First-principles data

V3TeBr7 (P3m1) by HSE06 → calculated least direct gap 1.38 eV
rhombohedral Ho2S3 (R-3c, #167) by HSE06 (remark: 4f levels left out) → calculated least direct gap 3.67 eV; vs expt.: Ho2S3 (monoclinic, P21/m): band gap = 2.58 eV
tetragonal Be2O4Si (I-42d, #122) by HSE06 → calculated least direct gap 8.16 eV, density 3.23 g/cm³; vs expt.: Be2O4Si (R-3): band gap = 8.5 eV (single crystal, 300 K, estimate from VUV reflection and luminescence excitation spectra); Be2O4Si (phenazite, R-3): density = 3 g/cm³ (298 K)
orthorhombic HgK2Sn (Cmcm, #63) by PBE → calculated least direct gap 0.27 eV
orthorhombic K2O2 (Cmce, #64) by r2SCAN → calculated least direct gap 3.02 eV
orthorhombic CsH2NaPd (Cmcm, #63) by HSE06 → calculated least direct gap 0.83 eV
tetragonal CuF4Ni (I41md, #109) by r2SCAN → calculated least direct gap 0.93 eV
Fe2P-type BaCl2 by r2SCAN0 → calculated least direct gap 6.89 eV, density 3.94 g/cm³, energy above competing phases 10 meV/atom; vs expt.: BaCl2 (Pnma): density = 3.9 g/cm³ (298 K)